Calculated properties

DFT (PBEsol) gives ScInAl2O6 in P-3m1 (3 GPa) a calculated minimum vertical band gap of 3.194 eV.
In the lab, SrCl2 (Fm-3m) shows a band gap of 7.5 eV. HSE06@PBE gives SrCl2 in P42/mnm a calculated minimum vertical band gap of 6.556 eV.
SevenNet-l3i5 (machine-learned potential) predicts that L12 TiZn3 in Pm-3m (in the TiPd3 lattice) has an aggregate compressional wave velocity VP of 4.693 km/s, a S-wave velocity of the polycrystalline material of 2.320 km/s and a Debye temperature (elastic) of 313.2 K.
DFT (r2SCAN) gives In5AlN6 in R3 an atomic volume of 14.6 Å³ per atom.
PET-OMat-S (machine-learned potential) predicts that IrNiCuAl3 in Cmcm has an atomic volume of 13.4 Å³ per atom.
CHGNet 0.3.0 (machine-learned potential) predicts that Na2NiTiO4 in P2/m (biaxial ε∥ = +0.75%, (100) plane) has a total energy per atom referenced to zero strain of 0.583 meV per atom and a mean in-plane stress σ∥ (positive = tensile) of 1.158 GPa.
rev-vdW-DF2 predicts that ordered W0.5Mo0.5Te2 in P-6m2 has a relative energy vs. P-3m1 ordering of -0.007 meV per atom.
DFT (r2SCAN) predicts that MgCr3O6 in Cmmm has a magnetic moment of 0.80 Bohr magnetons per atom.
DFT (PBE) predicts that Ca2CrO2Cl2 in I4/mmm (remark: not the ground state) has a magnetic moment of 0.57 Bohr magnetons per atom.
DFT (PBE) gives MoCo2B4 in Immm a density of states within about 0.2 eV of the Fermi energy of 0.276 states/eV per atom.
PBE+D3(BJ) gives ordered Cd0.5Hg0.5Br2 in P-4m2 (biaxial ε∥ = +1.5%, (001) plane) an atomic volume of 33.2 Å³ per atom.
DFT (r2SCAN) predicts that HfNbN2 in P-6m2 (on the lattice of HfZrN2) has a density of states within about 0.2 eV of the Fermi energy of 0.471 states/eV per atom.
DFT-LDA predicts that Ba3SrNb2O9 in P-3m1 (biaxial ε∥ = -1.5%, (0001) plane) (remark: doubtful) has a reciprocal of the direction-averaged inverse hole effective mass of 1.633 mₑ.
DFT-LDA gives Zn3GeO4 in R3m (biaxial ε∥ = +1.5%, (0001) plane) (remark: doubtful: the gap is so narrow that the bands may be crossed or inverted) a calculated minimum vertical band gap of 0.659 eV.
DFT (PBE) predicts that ordered Sn0.5Si0.5O2 in P2 has an atomic volume of 15.5 Å³ per atom.
PBE+U predicts that NaMnTi2F11 in C2/m has a maximum atom-resolved spin moment of 4.670 μB.
DFT (PBEsol) gives ordered Ta0.5Nb0.5TiO4 in Pmmm (remark: doubtful) a formation enthalpy of -2.93 eV/atom.
DFT (PBEsol) gives NiCu2Al in F-43m (remark: without LO-TO splitting) an ω_max(Γ) of 315 cm-1.
As measured, Mn4C (Pm-3m) has a = 3.873 Å (X-ray powder diffraction). DFT (PBE) predicts that perovskite-type Mn4C (remark: doubtful) has a ρ of 7.169 g cm⁻³, a mean NN distance of 2.042 Å, a lattice parameter a of 3.772 Å and an average distance from the C site to its 6 nearest neighbors of 1.886 Å.
GFN1-xTB (tight binding) predicts that rock-salt VC in Fm-3m (+2% biaxial strain in the (001) plane, other dimensions held) has a total energy per atom referenced to zero strain of 12.92 meV per atom and a mean in-plane stress σ∥ (positive = tensile) of 9.334 GPa.
GW (G0W0@PBE) predicts that BaPbSn2O6 in Amm2 (biaxial ε∥ = -4.5%, (100) plane) has a calculated minimum vertical band gap of 3.928 eV.
DFT (PBEsol) gives bcc cesium a density of states within about 0.2 eV of the Fermi energy of 1.266 states/eV per atom and an avg. Fermi velocity vF of 5.363 10⁵ m/s.
DFT (r2SCAN) predicts that YSc2AlN4 in Cm (biaxial ε∥ = -1.5%, (100) plane) has a me* of 0.30 mₑ.
DFT (PBE) predicts that Hf6TiC7 in R-3m has a density of states within about 0.4 eV of the Fermi energy of 0.155 states/eV per atom.